According to DFT-PBE, CuTlSe2 (I-42d) has a density of 6.615 g/cm^3, an average distance from each atom to its closest neighbor of 2.518 Å, a cell parameter a of 5.963 Å, a cell parameter along the c axis of 12.03 Å and an average of the 4 shortest interatomic distances from the Tl site of 2.764 Å. Experimentally, it has a density of 7.08 g/cm³ (chalcopyrite) and a = 5.844, c = 11.623 Å (diffraction). According to DFT-PBEsol, nickel monosilicide (P6₃/mmc, #194) (started as NiAs type) has a density of 5.789 g/cm^3, an average distance from each atom to its closest neighbor of 2.333 Å, a cell parameter a of 3.480 Å, a cell parameter along the c axis of 4.747 Å and a closest interatomic contact involving nickel of 2.333 Å. As measured, NiSi (orthorhombic, Pnma) has a density of 5.92 g/cm³ (theoretical density). According to DFT-PBEsol, IrCo₃ (R3̄m, #166) has a density of 13.17 g/cm^3, an average distance from each atom to its closest neighbor of 2.470 Å, a cell parameter a of 2.576 Å, a cell parameter along the c axis of 24.29 Å and an average of the 12 shortest interatomic distances from the Ir site of 2.584 Å. According to DFT-r2SCAN, zinc metasilicate ilmenite has a density of 5.242 g/cm^3, an average distance from each atom to its closest neighbor of 1.811 Å, a cell parameter a of 4.748 Å, a cell parameter along the c axis of 13.77 Å and a closest interatomic contact involving zinc of 1.973 Å. In the lab, it shows a density of 5.253 g/cm³ (ilmenite, X-ray density, powder X-ray diffraction) and a = 4.746, c = 13.757 Å (ilmenite). According to DFT-PBE, cadmium(II) oxide (Fm3̄m, #225) has a density of 7.797 g/cm^3, an average distance from each atom to its closest neighbor of 2.391 Å, a cell parameter a of 4.783 Å and an average of the 6 shortest interatomic distances from the Cd site of 2.391 Å. As measured, CdO (Fm-3m) has a density of 8.1 g/cm³ (298 K) and a = 4.69 Å. According to DFT-PBEsol, W₃TaGeSi₇ (Imm2, #44) has a density of 10.01 g/cm^3, an average distance from each atom to its closest neighbor of 2.617 Å, a cell parameter a of 4.570 Å, a unit-cell edge length b of 9.144 Å, a cell parameter along the c axis of 7.950 Å and an average of the 10 shortest interatomic distances from the Ta site of 2.646 Å. According to DFT-PBEsol, Fe₃CoPd₂ (P3m1, #156) (remark: doubtful: the run may have ended in a false, metastable or unconverged electronic or spin state) has a density of 9.974 g/cm^3, an average distance from each atom to its closest neighbor of 2.488 Å, a cell parameter a of 2.600 Å, a cell parameter along the c axis of 12.49 Å and an average of the 12 shortest interatomic distances from the Pd site of 2.664 Å. According to PBE+D3(BJ), WReS₂Se₂ (P3̄m1, #164) has a density of 8.960 g/cm^3, an average distance from each atom to its closest neighbor of 2.443 Å, a cell parameter a of 3.187 Å, a cell parameter along the c axis of 24.95 Å and an average of the 6 shortest interatomic distances from the Re site of 2.472 Å.